compound	symmetry	case	method	volume [Å³ per atom]	experiment
BaZnCd6	P4/mmm, tetragonal	ε_biax = -1% in the (110) plane	HSE	26.1	-
Ta2Cu2C	R-3m, rhombohedral	-	r2SCAN+SOC	13.5	-
CaCoS2O8	C2/m	-	r²SCAN	12.3	-
Be2SnGePAs3	P1, triclinic	0.5 GPa	PET-OMAD-S (machine-learned potential)	20.0	-
Ga2TaNbO8	Cmmm, orthorhombic	6 GPa	vdW-DF-C09	10.7	-
Na3InCl6	R3, rhombohedral	1 GPa	r²SCAN	24.0	-
In2Ga2NSb3	P3m1, trigonal	-	r²SCAN	27.5	-
C7H4Cl2O	P2_1, monoclinic	-	rVV10	12.1	volume 12.56 Å³/atom (120 K, diffraction)
AgFeSnSe4	Imma	-	HSE	23.0	-
TiNiGe	P-62m, hexagonal	ε_biax = +1.6% in the (10-10) plane	PET-MAD-S 1.6 (machine-learned potential)	13.9	-
Cs2CaPb2Te4	C2/m, monoclinic	-	PET-OMat-S (machine-learned potential)	43.1	-
Sr3ZrTi2O9	Cmmm	at 6 GPa	rigid-ion Morse (force field)	12.4	-